{"formula": "RhAsSe", "sg": "P213", "xc": "AM05", "remark": "doubtful: it includes the strain energy of another functional's geometry", "E_form [eV per atom]": -0.60}
{"formula": "BaRuRhP2", "sg": "I-4m2", "xc": "PET-MAD-S 1.6 (machine-learned potential)", "volume [Å3/atom]": 20.0}
{"formula": "Y2HfP3", "sg": "P-3m1", "case": "strontium on the yttrium site (SrY), substitution level 1/8", "xc": "GGA-PBEsol", "ΔE_sub [eV]": 1.54}
{"formula": "MgTi2O5", "sg": "C2/c", "case": "bismuth on the titanium site (BiTi), substitution level 1/12", "xc": "HSE06", "lattice constant a [Å]": 10.09, "unit-cell parameter b [Å]": 5.155, "lattice parameter c [Å]": 7.038, "average distance from the dopant site to its 5 nearest neighbors [Å]": 2.152, "volume change per atom [%]": 2.565}
{"formula": "TiCr3Te8", "sg": "R-3m", "xc": "PBEsol+DMFT", "largest screened d-shell local moment in the paramagnetic phase [μB]": 3.123, "instantaneous d-shell moment (maximum over sites) [μB]": 3.389}
{"formula": "La2Se3", "sg": "P21/m", "case": "(001) surface, 8.4 Å film", "xc": "HSE06", "IP [eV]": 4.41}
{"formula": "Hf8C2N3", "sg": "C2/m", "case": "neutral nitrogen vacancy (VN) (site 1 of 2), simulation box of 26 atoms", "xc": "r²SCAN", "mean radial shift ⟨Δr⟩ of the defect's first neighbours (negative if inward) [Å]": 0.056, "greatest distance moved by any host atom [Å]": 0.108}
{"formula": "La2Y4Li5Ag", "sg": "I4/mmm", "xc": "r²SCAN", "density of electronic states g(E) within roughly 0.4 eV on either side of the Fermi level [states/eV per atom]": 1.049, "mixing enthalpy with respect to P4/mmm LaY2Ag3 and P4/mmm LaY2Li3 [meV/atom]": -15.83}
{"formula": "Sc2AgGa2", "sg": "C2/m", "case": "zirconium on the scandium site (ZrSc) (next to 4 Ag and 6 Ga), substitution level 1/12", "xc": "HSE06", "density of electronic states g(E) within roughly 0.4 eV on either side of the Fermi level [states/eV per atom]": 0.458}
{"formula": "Na2LaSbTe4", "sg": "P2/m", "case": "Bi substituting for Te (next to 1 La, 3 Na and 2 Sb), 1 in 16", "xc": "GGA-PBEsol", "remark": "doubtful: the moment doesn't fit the electron count, so bands are partly filled on this k-mesh", "total magnetization of the cell [μB]": 0.832, "maximum spin magnetic moment on a single atom [μB]": 0.219}
{"formula": "HfTi4S4Se6", "sg": "P3m1", "xc": "rVV10", "density of electronic states g(E) within roughly 0.4 eV on either side of the Fermi level [states/eV per atom]": 0.385, "modulus of rigidity (Hill average) [GPa]": 23.29, "Hill Young's modulus EH [GPa]": 57.98, "elastic stiffness constant C11 [GPa]": 113.3, "elastic stiffness constant C12 [GPa]": 25.86, "elastic stiffness constant C13 [GPa]": 16.19}
{"formula": "Ca3Cu2O4Br2", "sg": "I4/mmm", "xc": "PBEsol+DMFT", "largest screened d-shell local moment in the paramagnetic phase [μB]": 0.504, "instantaneous d-shell moment (maximum over sites) [μB]": 0.864}
{"formula": "Rb2LaNb2O7Cl", "sg": "P4/mmm", "case": "nitrogen on the oxygen site (NO) (6-fold site), 14.3% N doping", "xc": "HSE06", "remark": "doubtful: the cell's symmetry or starting geometry may have kept it from a lower structure", "calculated gap between the highest occupied and lowest unoccupied levels [eV]": 0.000}
{"formula": "CuAg3Pb2Te6", "sg": "P1", "xc": "PET-MAD-S 1.6 (machine-learned potential)", "E_form [eV per atom]": -0.12}
{"formula": "SrPdGa2", "sg": "R-3m", "xc": "PET-MAD-S 1.6 (machine-learned potential)", "volume [Å3/atom]": 22.5}
{"formula": "Sr3AlO", "sg": "Pm-3m", "case": "neutral Sr vacancy, 40-atom cell", "xc": "r2SCAN+D4", "density of electronic states g(E) within roughly 0.4 eV on either side of the Fermi level [states/eV per atom]": 0.693}
{"formula": "Ru4PdSi5", "sg": "P4/mmm", "case": "(110)-oriented surface, thickness t = 6.2 Å", "xc": "r2SCAN+SOC", "remark": "doubtful: it includes the strain energy of another functional's geometry", "surface energy per unit area [J/m²]": 1.44}
{"formula": "AlB2-type ScB2", "case": "molybdenum on the scandium site (MoSc), substitution level 1/18", "xc": "r²SCAN", "ΔE_sub [eV]": 0.26}
{"formula": "SiGeC2", "sg": "Pmn21", "xc": "HSE06", "volume [Å3/atom]": 11.5}
{"formula": "Cu2ZnBr4", "sg": "I-42m", "case": "(101)-oriented surface, thickness t = 14.9 Å", "xc": "r²SCAN", "calculated energy gap [eV]": 1.89}
{"formula": "Sn4S5", "sg": "I4/m", "case": "(001)-oriented surface, thickness t = 11.1 Å", "xc": "PET-OMAD-S (machine-learned potential)", "surface energy per unit area [J/m²]": 0.23}
{"formula": "TiHg", "sg": "P4/mmm", "case": "(101)-oriented surface, thickness t = 14.4 Å", "xc": "vdW-DF-cx", "remark": "doubtful", "E_vac − EF [eV]": 3.77}
{"formula": "MoAl", "sg": "P4/nmm", "case": "(100)-oriented surface, thickness t = 9.6 Å", "xc": "WC", "density of electronic states g(E) within roughly 0.2 eV on either side of the Fermi level [states/eV per atom]": 0.781}
{"formula": "Co3Ga2Al2", "sg": "R-3m", "xc": "HSE06", "density of electronic states g(E) within roughly 0.2 eV on either side of the Fermi level [states/eV per atom]": 0.500}
{"formula": "Mg6MnGa2", "sg": "P-62m", "case": "(10-10)-oriented surface, thickness t = 13.9 Å", "xc": "LDA", "remark": "not the ground state", "E_vac − EF [eV]": 4.00}
{"formula": "Mo3VS7Te", "sg": "Pm", "case": "Br substituting for S (site 7 of 7), 1 in 14", "xc": "optB88-vdW", "density of electronic states g(E) within roughly 0.4 eV on either side of the Fermi level [states/eV per atom]": 0.251}
{"formula": "MgRh4Zn3", "sg": "R-3m", "xc": "GGA-PBEsol", "incompressibility [GPa]": 179}
{"formula": "kesterite-type Cu2ZnGeS4", "case": "nickel on the germanium site (NiGe), substitution level 1/5", "xc": "r²SCAN", "total magnetization of the cell [μB]": 2, "maximum spin magnetic moment on a single atom [μB]": 1.271}
{"formula": "MnFe6Ge6", "sg": "P6/mmm", "xc": "r²SCAN", "remark": "doubtful; without LO-TO splitting", "maximum zone-center phonon frequency (no LO-TO splitting) [cm-1]": 334}
{"formula": "Au3Al2", "sg": "Pnma", "case": "(100) surface, 17.9 Å film", "xc": "MS-B86bl", "E_vac − EF [eV]": 4.27}
{"formula": "SiP", "sg": "R-3m", "case": "sheet, 1 layer", "xc": "rVV10", "IP [eV]": 6.03}
{"formula": "ε-InSe", "sg": "P-6m2", "case": "two-dimensional (2D) nanosheet, 3 monolayers", "xc": "r2SCAN+D3(BJ)", "electron affinity χ [eV]": 4.50, "experiment": "InSe (layered, R3m): electron affinity 4.45 eV (few layers)"}